First-principles data

vanadium beryllium hydride (V2BeH6) in Immm | r²SCAN | atomic volume: 6.0 A^3/atom
CsZnAsS4 in I-4 | r²SCAN+rVV10 | atomic volume: 27.8 A^3/atom
ordered Ga0.25Al0.75N in Pmn21 | HSE06 | atomic volume: 10.6 A^3/atom
HB2O2 in Fdd2 | GGA-PBE | atomic volume: 29.2 A^3/atom
Y5NiGa2 intermetallic in Fmmm | r²SCAN | atomic volume: 24.8 A^3/atom
(S2N2)(SF2)2 in C2/m | r²SCAN+D4 | atomic volume: 20.0 A^3/atom
BeLiBO3 in C222 | r²SCAN | atomic volume: 6.9 A^3/atom [observed: BeLiBO3 (P-1): volume 8.54 Å³/atom (293 K, diffraction)]
copper scandium sulfide (Cu5ScS4) in P2/m, ISPIN = 1 | r²SCAN | atomic volume: 16.0 A^3/atom
sodium platinum oxide (Na2PtO2) in Immm | GGA-PBE | atomic volume: 13.8 A^3/atom [observed: volume 13.71 Å³/atom (diffraction)]
nickel manganese fluoride (NiMnF4) in C2/c | r²SCAN+U | atomic volume: 11.4 A^3/atom
silver manganese chloride (AgMnCl3) in P6322 | r²SCAN+rVV10 | atomic volume: 21.1 A^3/atom
ThCo2Ni3 intermetallic in P6/mmm | r²SCAN | atomic volume: 13.7 A^3/atom
Rb2TiSb2S6 in R-3 | r²SCAN+rVV10 | atomic volume: 27.4 A^3/atom
lithium manganese chromium chloride (LiMnCrCl6) in R3 | r²SCAN | atomic volume: 21.1 A^3/atom
barium tin arsenide (BaSnAs) in P4/nmm | r²SCAN | atomic volume: 34.4 A^3/atom
TlLuSe2O6 in P-3m1 | r²SCAN | atomic volume: 21.1 A^3/atom